{"compound": "tetragonal lithium indate", "space_group": "P4/mmm", "system": "at 15 GPa", "method": "vdW-DF2", "theoretical band gap [eV]": 0.00, "experiment": "LiInO2 (tetragonal, I41/amd) at ambient pressure: band gap 4.0 eV (powder, UV-vis diffuse reflectance)"}
{"compound": "MgZnTe2", "space_group": "P3m1", "method": "GGA-PBE", "mean electron mass [electron masses]": 0.11}